First-principles data

Within the study of doping limits (r²SCAN+rVV10, against HSE06's band edges), Cu$_{3}$PS$_{4}$ (copper thiophosphate) (P6$_{3}$mc) is found to have a Fermi-level limit for hole doping, measured upward from the top of the valence band of -1.25 eV and a CBM energy minus n-type Fermi-level pinning energy of 0.49 eV. PtBa$_{2}$H (P3m1) was studied in r²SCAN+rVV10, where its net magnetic moment μ equals 0.00 μB per atom. KTaB$_{2}$O$_{6}$ (R-3) was studied in HSE06, where its calculated bandgap equals 5.16 eV. Cu$_{3}$TlSe$_{2}$ (C2/m) (element: Cu, temperature: 600, vacancies: 0) was studied in PET-MAD, by classical dynamics (remark: the mean slope of a curved Arrhenius plot), where its universal-potential MD activation energy Q for copper diffusion in the ideal crystal equals 0.49 eV. Within r2SCAN, Ir$_{2}$PaBa (Pmmn) is found to have a net magnetic moment μ of 0.00 μB per atom. Within r2SCAN, hexagonal Cu$_{5}$Gd is found to have a crystal density of 8.95 g/cm³, an E$_{compound}$ − E$_{competing}$ phases of -20 meV/atom, an E$_{coh}$ of 4.08 eV/atom and a DOS at E$_{F}$ of 0.57 per eV per atom. Cd$_{3}$HgLi$_{8}$Cl$_{16}$ (Pm) was studied in r²SCAN+rVV10, where its formation energy equals -1.72 eV/atom. Within r²SCAN+rVV10, PbVO3Cl (Pca21) (no spin) is found to have a calculated minimum vertical gap between the valence and conduction bands of 2.10 eV. Experiment gives PbVO3Cl (Pnma) a band gap of 2.25 eV (powder, diffuse reflectance). (H + Br)/Si(111) at coverages θ_H = 2/3 and θ_Br = 1/3 was studied in PBEsol, where its grafting energy E$_{graft}$ equals -0.256 eV per site. olivine-type sodium tetrachlorozincate was studied in r2SCAN, where its crystal density equals 2.40 g/cm³, its E$_{compound}$ − E$_{competing}$ phases equals -20 meV/atom and its E$_{coh}$ equals 3.07 eV/atom. Within r²SCAN+rVV10, AuCuO$_{3}$ (Cc) is found to have an atomic volume of 11.3 Å3/atom. Within DD-r²SCANH with spin-orbit coupling, TaNaO$_{2}$ (P6$_{3}$/mmc) is found to have a difference between the lowest direct and fundamental band gaps (E$_{dir}$ − E$_{g}$) in DD-r2SCANH of 0.09 eV.